Computed values

ordered In0.5Ga0.5S [R3m, No. 160], nanosheet, 2L by DFT (LDA) (remark: doubtful) → ionization potential 6.43 eV
Zn6P3I2Cl, nanosheet by HSE06@PBE (remark: doubtful) → ionization potential 4.47 eV
(010) ordered Mg0.25Zn0.75S0.75Se0.25 surface [Cm, No. 8], 5.8 Å thick film by TPSS → ionization potential 6.12 eV
(100) In2GaP3 surface [I-4m2, No. 119], 6.1 Å thick film by HSE06@PBE → ionization potential 5.61 eV
HfC [P63/mmc], (0001) surface, 7.0 Å film by DFT-PBEsol → ionization potential 4.20 eV
(010) ordered Sc0.6In0.4N surface [Immm, No. 71], 9.1 Å thick film by DFT-PBE → ionization potential 3.95 eV
(010) Cd2Hg3ZnTe6 surface [Cm, No. 8], 6.7 Å thick film by WC → ionization potential 5.21 eV
H4FeMnO4 [P2/m, No. 10], nanosheet, 1 monolayer by r²SCAN+rVV10 (remark: not the ground state) → ionization potential 1.41 eV
(010) Cd3SSeTe surface [Cm, No. 8], 4.3 Å thick film by HSE06@PBE → ionization potential 6.19 eV
ordered W0.25Mo0.75S2 [Pm, No. 6], nanosheet, 1 monolayer by PBE+D3(BJ) → ionization potential 5.84 eV
Sc3InN4 [P4/mmm], (110) surface, 11.3 Å film by DFT-PBEsol → ionization potential 3.98 eV
boron nitride (BN), nanosheet by HSE06@PBE → ionization potential 6.64 eV
(11-20) Al2GaNP2 surface [P3m1, No. 156], 7.3 Å thick film by DFT-PBEsol → ionization potential 5.63 eV
BiSbTe3 [P2/m, No. 10], nanosheet, 1 monolayer by optB88-vdW → ionization potential 5.35 eV
(10-10) wurtzite zinc selenide surface [P63mc, No. 186], 7.0 Å thick film by HSE06+D3(BJ) → ionization potential 6.34 eV [observed: ZnSe (phase not stated): ionisation energy = 6.82 eV (photothreshold)]
tin dioxide (SnO2) [P3221, No. 154], (0001) slab, 6.3 Å thick film by DFT-PBEsol → ionization potential 7.79 eV [observed: SnO2 (rutile, P42/mnm): ionisation energy = 8.5 eV]
HgP4 [P21/c], (010) surface, 7.8 Å film by DFT-PBEsol → ionization potential 4.85 eV
tantalum pentoxide (Ta2O5) [Pmmn, No. 59], (010) slab, 19.7 Å thick film by DFT-r2SCAN → ionization potential 5.88 eV
(100) ordered Hf0.5Ti0.5O2 surface [I-4m2, No. 119], 5.8 Å thick film by DFT-PBEsol (remark: doubtful: the cells may differ in a second way, such as a distortion that only some of them made, so their differences needn't come from the stated change) → ionization potential 6.64 eV
silver pertechnetate (AgTcO4) [I41/a, No. 88], (001) slab, 11.1 Å thick film by WC → ionization potential 6.76 eV
rock-salt NaBr [Fm-3m], (110) surface, 12.5 Å film by DFT-PBEsol → ionization potential 5.98 eV
(100) ordered Sn0.25Si0.25Ge0.5 surface [Pmn21, No. 31], 4.1 Å thick hydrogen-passivated film by DFT-r2SCAN → ionization potential 5.09 eV
zinc-blende InSb [F-43m], (110) surface, 9.2 Å film by DFT-PBE → ionization potential 4.54 eV [observed: ionisation energy = 4.77 eV (single crystal, (110) face, photoelectric threshold)]
HfZrSe4 [P21/m], (010) surface, 5.9 Å film by DFT-r2SCAN → ionization potential 5.20 eV